Formula  Space group  System  Method  Remark  Result  measured
Pb7SSe4Te2  R-3m  -0.8% uniaxial strain along [11-20]  r²SCAN  doubtful  hole mass (harmonic mean over directions) 0.141 m_e  -
rosiaite (PbSb2O6)  -  +1.5% uniaxial strain along [1-100]  r²SCAN  -  hole mass (harmonic mean over directions) 0.676 m_e; energy relative to the unstrained cell 1.606 meV/atom; uniaxial stress, positive in tension 2.451 GPa  -
CO2  Pbcn  -  r²SCAN-L  doubtful  hole mass (harmonic mean over directions) 3.821 m_e  -
MgPb5Se6  R32  -  HLE17  -  hole mass (harmonic mean over directions) 0.354 m_e  -
C10H24Cu2N4O8  P-1  at 8 GPa  r²SCAN+D3(BJ)  not the ground state; doubtful: two programs disagree under rVV10  hole mass (harmonic mean over directions) 3.064 m_e; largest spin moment on one atom 0.644 μB  -
Mg2CdSn3O6  Cm  +4.5% shear strain between [100] and [010]  rev-vdW-DF2  doubtful  hole mass (harmonic mean over directions) 0.857 m_e  -
Sr2BiSbO6  R-3  at 12 GPa  r²SCAN  -  hole mass (harmonic mean over directions) 1.031 m_e  -
C4HN5  P21/c  -  rVV10  -  hole mass (harmonic mean over directions) 5.221 m_e  -
Ga4AlAs5  I-4  +1.5% biaxial strain in the (001) plane  LDA  -  hole mass (harmonic mean over directions) 0.092 m_e; energy relative to the unstrained cell 3.567 meV/atom; mean in-plane stress, positive in tension 1.693 GPa  -
ScInBr6  Fm-3m  -  r²SCAN  doubtful  hole mass (harmonic mean over directions) 1.153 m_e  -
calcite-type ZnCO3  -  -  PBEsol  -  hole mass (harmonic mean over directions) 1.659 m_e  -
ScGaV2O8  P-1  -  PBEsol  -  hole mass (harmonic mean over directions) 2.486 m_e  -
Al7P4As3  R3m  -  TASK  -  hole mass (harmonic mean over directions) 0.462 m_e  -
ordered InBr0.8I0.2  C2/m  -  WC  doubtful  hole mass (harmonic mean over directions) 0.229 m_e  -
Tl4O5Te  I4/m  -  MS1  -  hole mass (harmonic mean over directions) 0.826 m_e  -
tetragonal AgGaS2  -  -  r²SCAN  -  hole mass (harmonic mean over directions) 0.526 m_e; shear modulus (Hill average) 18.94 GPa; Young's modulus (Hill average) 52.09 GPa; elastic constant C11 90.33 GPa; elastic constant C12 62.02 GPa  shear modulus = 19 GPa, Young's modulus = 52 GPa, C11 = 87.9 GPa (chalcopyrite, Brillouin scattering), C12 = 58.4 GPa (tetragonal, single crystal, 298 K)
ordered Mg0.25Hg0.5Zn0.25Te  P-4m2  +1% uniaxial strain along [001], other dimensions held  r²SCAN  -  hole mass (harmonic mean over directions) 0.157 m_e; energy relative to the unstrained cell 0.556 meV/atom; uniaxial stress, positive in tension 0.533 GPa  -
CaN6  Fddd  -  PBEsol  doubtful  hole mass (harmonic mean over directions) 5.596 m_e  -
2H-CuAlO2  P63/mmc  -  r²SCAN+D3(BJ)  doubtful  hole mass (harmonic mean over directions) 4.925 m_e  CuAlO2 (delafossite 3R, R-3m): hole mass = 0.6 m_e (single crystal, in the basal plane, 300 K, ARPES)
ordered LiGa0.5Al0.5Se0.75S1.25  P1  -  r²SCAN  -  hole mass (harmonic mean over directions) 0.692 m_e  -
LiLuS2  R-3m  -  SCAN  -  hole mass (harmonic mean over directions) 0.899 m_e  -
BaCu2O2  I41/amd  -  PBEsol  -  hole mass (harmonic mean over directions) 0.845 m_e  -
Ca2AuO2Cl  R-3m  -2% biaxial strain in the (0001) plane  rSCAN  doubtful  hole mass (harmonic mean over directions) 0.810 m_e  -
YScN2  C2/m  -  r²SCAN  -  hole mass (harmonic mean over directions) 0.373 m_e; energy relative to the C2 order -0.383 meV/atom  -